{"formula": "MgGaAlSe2STe", "sg": "P1", "xc": "N12", "mean atomic volume [Å^3/atom]": 25.8}
{"formula": "trigonal AlHgIS", "sg": "P3m1, trigonal", "xc": "HSE06", "mean atomic volume [Å^3/atom]": 32.6}
{"formula": "tetragonal Sc-Ni-Cu compound Sc3NiCu2", "sg": "P4/mmm, tetragonal", "xc": "r2SCAN", "mean atomic volume [Å^3/atom]": 16.5}
{"formula": "orthorhombic vanadium titanium rhenium sulfide V2TiReS8", "sg": "Pmm2, orthorhombic", "xc": "rVV10", "mean atomic volume [Å^3/atom]": 18.2}
{"formula": "trigonal HfMoS2Te2", "sg": "P3m1, trigonal", "xc": "r²SCAN+rVV10", "mean atomic volume [Å^3/atom]": 23.7}
{"formula": "rhombohedral BrCd4IN2", "sg": "R-3m, rhombohedral", "xc": "PBEsol", "mean atomic volume [Å^3/atom]": 19.1}
{"formula": "orthorhombic calcium magnesium carbide CaMgC4", "sg": "Cmmm, orthorhombic", "xc": "PBEsol", "mean atomic volume [Å^3/atom]": 14.8}
{"formula": "fergusonite lutetium orthoniobate", "case": "+2.4% uniaxial strain along [100]", "xc": "PBEsol", "mean atomic volume [Å^3/atom]": 11.8}
{"formula": "tetragonal magnesium tin nitride (MgSnN2)", "sg": "I-42d, tetragonal", "case": "+2% uniaxial strain along [100]", "xc": "PBEsol", "mean atomic volume [Å^3/atom]": 14.0}
{"formula": "triclinic AgGaGeS3Se", "sg": "P1, triclinic", "xc": "r2SCAN", "mean atomic volume [Å^3/atom]": 23.6}
{"formula": "orthorhombic Ca2PSb2", "sg": "Immm, orthorhombic", "xc": "HSE06", "mean atomic volume [Å^3/atom]": 26.1}
{"formula": "tetragonal tin monocarbide (SnC)", "sg": "P42/mnm, tetragonal", "xc": "r2SCAN", "mean atomic volume [Å^3/atom]": 16.9}
{"formula": "Mg2Au4SeS7", "sg": "P1", "xc": "PBEsol0", "mean atomic volume [Å^3/atom]": 19.0}
{"formula": "orthorhombic calcium titanium trioxide (CaTiO3)", "sg": "Imma, orthorhombic", "xc": "rigid-ion Morse (force field)", "mean atomic volume [Å^3/atom]": 11.3, "observed": "CaTiO3 (Pnma): volume = 11.18 Å³/atom (298 K, diffraction)"}
{"formula": "cubic titanium telluride Ti3Te", "sg": "Pm-3n, cubic", "xc": "PBEsol", "mean atomic volume [Å^3/atom]": 16.9}
{"formula": "trigonal C6Si4TaTi", "sg": "P3m1, trigonal", "case": "-1.2% biaxial strain in the (10-10) plane", "xc": "N12", "mean atomic volume [Å^3/atom]": 10.8}
{"formula": "orthorhombic strontium calcium zinc arsenide SrCaZnAs2", "sg": "Cmc21, orthorhombic", "xc": "HISS", "mean atomic volume [Å^3/atom]": 25.2}
{"formula": "rhombohedral Cd5Se3Te2", "sg": "R3m, rhombohedral", "case": "+0.75% uniaxial strain along [0001]", "xc": "bond-order (force field)", "mean atomic volume [Å^3/atom]": 30.1}
{"formula": "tetragonal cesium sodium mercury selenide CsNaHgSe2", "sg": "I-4m2, tetragonal", "xc": "r2SCAN", "mean atomic volume [Å^3/atom]": 30.9}
{"formula": "InGaBP3", "sg": "P63mc", "case": "-3% biaxial strain in the (0001) plane", "xc": "PBEsol", "mean atomic volume [Å^3/atom]": 17.8}
{"formula": "tetragonal W-Au-Ag compound WAu2Ag", "sg": "P4/mmm, tetragonal", "xc": "r²SCAN+SOC", "mean atomic volume [Å^3/atom]": 16.7}
{"formula": "monoclinic GeKO5Ta", "sg": "C2/c, monoclinic", "xc": "MACE-MPA-0 (machine-learned potential)", "mean atomic volume [Å^3/atom]": 14.3, "observed": "GeKO5Ta (Pna21): volume = 15.31 Å³/atom (diffraction)"}
{"formula": "tetragonal Nb-V-Zn compound Nb2VZn", "sg": "P4/mmm, tetragonal", "xc": "PBEsol", "mean atomic volume [Å^3/atom]": 15.4}
{"formula": "trigonal lanthanum indium silicide LaInSi2", "sg": "P-3m1, trigonal", "xc": "HSE06", "mean atomic volume [Å^3/atom]": 23.6}